DFT results

Crystal; Symmetry; System; Method; Remark; Result; experimental value
Pd4Ni; I4/mmm; -; LDA (VWN); -; "density of states within about 0.2 eV of the Fermi level 1.780 states/eV per atom; spin polarisation near the Fermi level -35.09 %; largest spin moment on one atom 0.852 μB"; -
CaSr3S4; P4/mmm, #123; (100) plane strained biaxially by -1.5%; CHGNet 0.3.0 (machine-learned potential); -; "energy relative to the unstrained cell 2.331 meV/atom; mean in-plane stress, positive in tension -0.934 GPa"; -
YInGa; P3m1, #156; -; HSE06; doubtful: it relaxed to a cell whose proportions differ from the given one's by over 8%; "elastic constant C13 53.49 GPa; elastic constant C33 45.19 GPa; elastic constant C44 55.77 GPa; Poisson's ratio (Hill average) 0.255; longitudinal speed of sound in a polycrystal 3.886 km/s; transverse speed of sound in a polycrystal 2.230 km/s"; -
Zr3TiP2Se4; Pm, #6; -; PBEsol+DMFT; -; "largest lasting moment of a d shell in the paramagnet 0.119 μB; largest instantaneous moment of a d shell 1.552 μB; mass enhancement of the quasiparticles 1.063"; -
Nb4N5; I4/m, #87; -; PBEsol; -; volume 11.0 Å³ per atom; volume 11.28 Å³/atom (diffraction)
InZr3; I4/mmm, #139; -; r2SCAN; -; "lowest optical phonon at the zone centre (negative if imaginary) 123.8 cm⁻¹; resistivity from phonons at 300 K (in the basal plane) 33.12 μΩ cm; resistivity from phonons at 300 K (along c) 105.3 μΩ cm; electron-phonon coupling constant λ 0.497; electrons' mean free path at 300 K 3.659 nm"; -
In4AlN2As3; R3m, #160; at the lattice parameters of Ga4AlN2As3; r2SCAN+SOC; -; density of states within about 0.2 eV of the Fermi level 0.092 states/eV per atom; -
IrSn2; P42/mnm; -; PBEsol; -; energy of formation -0.19 eV per atom; -
MgLaNS; P4/mmm, #123; -; r2SCAN; -; "density 4.541 g/cm³; mean distance to the nearest neighbour 2.565 Å; lattice constant a 3.628 Å; lattice constant c 5.814 Å; mean distance from the La site to its 6 nearest neighbours 2.679 Å"; -
WH; P63/mmc; -4.5% biaxial strain in the (0001) plane; LDA; -; lowest optical phonon at the zone centre (negative if imaginary) 151.5 cm⁻¹; -
In2Ga5P3Bi4; R3m, #160; -; LDA; -; density of states within about 0.4 eV of the Fermi level 0.102 states/eV per atom; -
WTiZrSnS8; P-1; -; AM05; doubtful: it includes the strain energy of another functional's geometry; energy of formation -0.84 eV per atom; -